- bismuth vanadium sulfide (BiVS4) in P-6m2: DFT-LDA (remark: doubtful: it includes the strain energy of another functional's geometry) ΔH_f -0.3 eV per atom
- orthorhombic potassium niobium oxide, starting from the Amm2 structure: GGA-PBE lattice parameter a 3.983 angstrom, lattice constant b 5.789 angstrom, c 5.823 angstrom, mass per unit volume 4.452 g/cm3, average nearest-neighbor distance ⟨d_NN⟩ 2.077 angstrom, shortest Nb–X distance (X any atom) 1.872 angstrom; vs experiment: a = 4.007 Å (perovskite, on the paper's own axes), density = 4.64 g/cm³ (rhombic)
- cadmium tetraphosphide (CdP4) in P21/c: GGA-PBEsol volume 20 Å^3/atom; vs experiment: volume = 20.67 Å³/atom (diffraction)
- Pb2SSe, sheet, +1% uniaxial strain in its plane, at right angles to a shortest lattice vector: HSE06@PBE (remark: doubtful) electron affinity (EA) 2.9 eV
- anatase-type zirconium oxide, -3% isotropic strain within the (110) plane: GGA-PBEsol effective mass of electrons 0.58 m_0
- wurtzite aluminium antimonide: GGA-PBEsol calculated VBM–CBM gap 0.9 eV; vs experiment: AlSb (phase not stated): band gap = 1.6 eV (indirect, conduction minimum at X)
- InAlN2 in Pna21: HSE06@PBE calculated E_g^dir 2.579 eV; vs experiment: Al0.5In0.5N (alloy, wurtzite, P63mc): optical gap = 2.56 eV (film, sputtered on sapphire, degenerate n-type 10^20-10^21 cm-3, Burstein-Moss shifted)
- ordered Si0.5Ge0.5 in P63/mmc: optB88-vdW density of states within about 0.2 eV of the Fermi energy 0.388 states/eV per atom, average Fermi velocity 11.11 10⁵ m/s, G_VRH 23.78 GPa, Young's modulus E in the Hill approximation 63.04 GPa, ΔE relative to Cm 429.6 meV per atom, ν_H 0.325
- PbZnSSe in P3m1: DFT-LDA ΔH_f -0.4 eV per atom
- BiSb5Te6 in P3m1: PET-OMAD-S+D3(BJ) (machine-learned potential) volume 30 Å^3/atom
- lead zinc oxide (PbZnO2) in P4/nmm, +1% isotropic strain within the (001) plane: DFT-LDA effective mass of electrons 0.25 m_0
- ZrTaSe4 in P-3m1, on the lattice of ZrPtSe4: vdW-DF-cx density of states within about 0.2 eV of the Fermi energy 0.506 states/eV per atom